Calculated properties

1. rhombohedral AgCrS2 (space group R3m, rhombohedral): DFT-PBEsol hole mass (harmonic mean over directions) 0.741 m_e, largest spin moment on one atom 2.831 μB; vs observed: ordered moment = 2.66 μB (for Cr, 1.5 K, neutron powder diffraction)
2. PbZn6S7 (space group R3m): DFT (LDA) hole mass (harmonic mean over directions) 0.549 m_e
3. hexagonal Ge3Si3N8 (space group P-6, hexagonal), -3% biaxial strain parallel to (0001), zero out-of-plane strain: LAK hole mass (harmonic mean over directions) 1.549 m_e
4. hexagonal Ba3AlPO7 (space group P6_3mc, hexagonal): TPSS hole mass (harmonic mean over directions) 1.371 m_e